Calculated properties

| compound | space group | case | measured | functional | remark | result |
|---|---|---|---|---|---|---|
| cubic cesium tin(IV) iodide | Fm-3m | (111) facet, 6.7 Å thick film | - | r²SCAN+D3(BJ)-ATM | - | electron affinity χ 5.06 eV |
| quartz-type germanium dioxide | - | (0001) facet, 7.7 Å thick film | bulk GeO2 (hexagonal, quartz type, P3121): band gap 6.6 eV | HSE | - | computed Eg 4.23 eV |
| orthorhombic NiPt2Co | Pmmm | - | - | EAM (force field) | without LO-TO splitting | top zone-centre optical mode 245 1/cm |
| Pt2SnS2Te3Se | - | freestanding sheet | - | r²SCAN | doubtful | ionization energy 5.56 eV |
| cubic Mg4LiB3N6 | Im-3m | - | - | HSE06@PBE | - | computed Eg 2.45 eV |
| hexagonal MoHfN2 | P-6m2 | - | - | r²SCAN | - | average DOS within approximately ±0.4 eV of the Fermi level 0.261 states/eV per atom |
| monoclinic TiHf2N3 | C2/m | (100) facet, 19.9 Å thick film | - | GGA-PBEsol | - | surface formation energy 1.82 J m-2 |
| B20 manganese monosilicide | P213 | (001) facet, 9.0 Å thick film | - | GGA-PBE | - | magnetic moment 0.78 μ_B/atom |
| orthorhombic stannous fluoride | - | (001) facet, 12.3 Å thick film | - | GGA-PBEsol | - | surface formation energy 0.12 J m-2 |
| monoclinic ordered Sc0.75In0.25N | C2/m | (010) facet, 6.5 Å thick film | - | GGA-PBE | - | surface formation energy 2.12 J m-2 |
| B3 aluminum arsenide | - | (110) facet, 4.0 Å thick film | AlAs (F-43m): electron affinity 3.5 eV (300 K) | MS2 | - | electron affinity χ 3.63 eV |
| rhombohedral AlGa2InSb4 | R3m | (11-20) facet, 6.6 Å thick film | - | PET-OMat-S (machine-learned potential) | - | surface formation energy 0.44 J m-2 |
| TlSbPBr | R3m | (11-20) surface, 6.0 Å film | - | DFT-LDA | - | ionization energy 5.18 eV |
| rosiaite-type strontium metaantimonate | - | neutral interstitial O (O_i), supercell of 27 atoms | undoped SrSb2O6 (P-31m): band gap 5.0 eV (powder, optical) | PW91 | - | computed widest band gap in the vicinity of the Fermi level 1.256 eV; computed E_gap (HOMO-LUMO) 1.256 eV |
| WSiC2 | R3m | (11-20) surface, 9.3 Å film | - | GGA-PBEsol | - | surface formation energy 2.19 J m-2 |
| RuPdSi4 | R-3m | - | - | r²SCAN | - | cell length a 4.015 Å; length of lattice vector c 19.80 Å |
| monoclinic lithium hafnate | C2/c | (010) facet, 8.9 Å thick film | - | HSE06@PBE | - | electron affinity χ 1.92 eV |
| Zr2Si2SeS | P4mm | - | - | GGA-PBEsol | - | atomic volume 17.3 Å3/atom |
| rhombohedral ZrHfMg2O6 | R3 | - | - | MACE-MPA-0 (machine-learned potential) | - | incompressibility 141 GPa |
| boron nitride | - | S substitutional on N (SN) in a sheet, 1 out of 16 | - | r²SCAN | - | computed widest band gap in the vicinity of the Fermi level 3.132 eV; computed E_gap (HOMO-LUMO) 0.916 eV |
| cubic Mg2KCsF6 | Fm-3m | - | - | PET-MAD-S 1.6 (machine-learned potential) | - | atomic volume 13.8 Å3/atom |
| hafnium ditelluride | - | freestanding sheet | - | GGA-PBEsol | - | E_vac − EF 4.78 eV |
| Nb2As3P | Cm | (010) surface, 8.3 Å film | - | HSE | doubtful | E_vac − EF 4.59 eV |
| α-tin selenide | - | freestanding sheet, 3-layer slab | SnSe (orthorhombic (GeS-type, Pnma)): ionisation energy 4.92 eV ((100) face, XPS secondary cut-off) | DFT-LDA | - | ionization energy 4.60 eV |
| trigonal GeSi5C5Sn | P3m1 | - | - | GFN1-xTB (tight binding) | - | average DOS within approximately ±0.4 eV of the Fermi level 0.106 states/eV per atom |
| L21 AlRu2Nb | - | (110) facet, 8.7 Å thick film | - | rev-vdW-DF2 | - | E_vac − EF 4.71 eV |
| tetragonal Cu2LaSi2 | I4/mmm | (100) facet, 8.2 Å thick film | bulk Cu2LaSi2 (ThCr2Si2 type, I4/mmm): band gap 0 eV (a metal, no gap) | r²SCAN | - | computed Eg 0.00 eV |
| monoclinic SnNiLa2O6 | P21/c | - | - | GGA-PBE | - | cell length a 5.655 Å; unit-cell edge length b 5.821 Å; length of lattice vector c 9.808 Å; D_calc 6.896 g cm⁻³; mean distance to the closest neighbouring atom 2.156 Å; lattice angle β of the conventional cell 124.7 degrees |
| dhcp palladium | P63/mmc | neutral H interstitial defect (H_i), supercell of 36 atoms | - | r²SCAN | - | average DOS within approximately ±0.4 eV of the Fermi level 1.695 states/eV per atom |
| monoclinic GeSi3C3Sn | Cm | - | - | DFT-LDA | - | average DOS within approximately ±0.4 eV of the Fermi level 0.094 states/eV per atom |
| hexagonal graphite (carbon) | - | freestanding sheet, 3-layer slab | C (graphene, P63/mmc): work function 4.6 eV (monolayer) | LAK | doubtful | E_vac − EF 4.29 eV |
| ordered PbSe0.25S0.75 | - | freestanding sheet | - | HSE06@PBE | - | ionization energy 4.72 eV |